AMSET without the carriers' screening of phonons (r2SCAN's bands fitted to HSE06's, with spin-orbit coupling) run on OsTe2 (space group Pnnm), temperature: 300, bands: hse06, carriers: electrons, doping: 19 finished: Seebeck coefficient with 10¹⁹ electrons per cm³ at 300 K by AMSET = -237 μV/K, peak power factor with electrons at 300 K by AMSET = 12.6 μW/(cm K²), peak power factor with electrons at 300 K by AMSET along the best axis = 15.3 μW/(cm K²), ratio of the best axis's peak power factor with electrons at 300 K by AMSET to the worst axis's at that doping = 1.9, peak figure of merit with electrons at 300 K for an assumed lattice = 0.30
r²SCAN run on N₂ScZr (space group R3̄m, No. 166), spin-orbit: if heavy finished: phonon-limited resistivity at 300 K along the best direction in r2SCAN, with any correction for spin-orbit coupling = 12.97 μΩ cm, ratio of the highest to the lowest resistivity by direction in r2SCAN, with any correction for spin-orbit coupling = 1.08, phonon-limited resistivity at 77 K by Ziman's formula in r2SCAN, with any correction for spin-orbit coupling = 0.72 μΩ cm, rise of the phonon-limited resistivity with temperature at 300 K in r2SCAN, with any correction for spin-orbit coupling = 0.476 % per K, Drude lifetime of the electrons at 300 K in r2SCAN, with any correction for spin-orbit coupling = 8.6 fs, plasma energy in r2SCAN, with any correction for spin-orbit coupling = 6.55 eV
r²SCAN run on ScMnCo2Si2 (space group P21/m), (10-1) surface finished: surface energy = 1.72 J/m2
r2SCANh run on rutile titanium dioxide finished: volume = 10.3 Å³/atom [expt.: volume = 10.40 Å³/atom (diffraction)]
PBEsol run on Ag₃In₃Mg₈ (space group P4/mmm, No. 123) finished: bulk modulus = 51 GPa
r2SCAN+rVV10 run on ordered InSe₀.₂₅S₀.₇₅ (space group Pm, No. 6) finished: bulk modulus = 34 GPa
HSE06 run on F₂InO₄VZn (space group Pna2₁, No. 33) finished: calculated band gap = 4.73 eV
HSE06 run on Ca3WO6 (space group P21/c), temperature: 300 finished: lattice thermal conductivity in its best direction at 300 K by the Boltzmann equation in HSE06 = 2.49 W/(m K), mean lattice thermal conductivity with one isotope of each element at 300 K by the Boltzmann equation in HSE06 = 2.39 W/(m K), share of the heat-carrying phonons' scattering that is by four-phonon collisions at 300 K by the Boltzmann equation in HSE06 = 19.3 %, free path beyond which half of the heat is carried at 300 K by the Boltzmann equation in HSE06 = 15.4 nm, lattice thermal conductivity along a at 300 K by the Boltzmann equation in HSE06 = 2.34 W/(m K), lattice thermal conductivity along b at 300 K by the Boltzmann equation in HSE06 = 2.33 W/(m K)
r²SCAN run on Co₄FeTa (space group P3m1, No. 156) finished: largest atomic moment = 3.12 μB, magnetisation = 1.44 T, size of the spin polarisation at Fermi level = 4 %, lead of parallel spins over the best other order = 10 meV per magnetic atom
HSE06 run on C₃Lu₄ (space group I4̄3d, No. 220), carriers: holes finished: hole mass in HSE06, in the lightest direction = 0.29 mₑ, hole mass in HSE06, in the heaviest direction = 0.29 mₑ, assured density-of-states mass of the holes in HSE06 = 0.43 mₑ, complexity factor of the holes in HSE06 = 1.8, assured complexity factor of the holes in HSE06 = 1.8, least vertical distance from the holes' band to the next, near its edge, in HSE06 = 0.00 eV
r2SCAN+rVV10 run on Pt₃S₂ (space group Cmmm, No. 65) finished: density = 12.29 g/cm³, energy above competing phases = 307 meV/atom, cohesive energy = 5.01 eV/atom, states at Fermi level = 0.56 per eV per atom
r²SCAN run on NZr₂ (space group P4₂/mnm, No. 136) finished: shear modulus = 77 GPa, Young's modulus = 202 GPa
perturbation theory (r2SCAN) run on Sr2HfZrN4 (space group R-3m), temperature: 300, bands: hse06, carriers: electrons, doping: 19 finished: electronic permittivity, as AMSET was given it = 8.8
r2SCAN+rVV10 run on Na2InAlSn4 (space group P21), (120) surface (remark: may be polar) finished: surface energy = 0.66 J/m2
r²SCAN run on L10 HgPt, (2 1 0)-oriented surface finished: surface energy = 0.87 J/m2
Boltzmann equation in r2SCAN+U run on Co₂V₂O₇ (cobalt pyrovanadate) (space group P1̄, No. 2), temperature: 300 finished: mean width of the phonons, as a share of their frequency, in r2SCAN+U at 300 K = 9.1 %